C3H5N3O8 (Cmc21): theory against experiment

Volume: calculated: r2SCAN+rVV10 9.72 Å³/atom; r2SCAN+D4 9.989 Å³/atom; DFT (LDA) 9.165 Å³/atom; vdW-DF3-opt2 9.921 Å³/atom; MACE-MPA-0+D3(BJ) (machine-learned potential) 10.92 Å³/atom; rVV10 10.02 Å³/atom; HSE06+D3(BJ) 10.38 Å³/atom; r2SCAN+D3(BJ) 9.955 Å³/atom; PET-OMat-S+D3(BJ) (machine-learned potential) 10.49 Å³/atom; SevenNet-l3i5+D3(BJ) (machine-learned potential) 10.25 Å³/atom | lab: 10.48 Å³/atom (293 K, diffraction)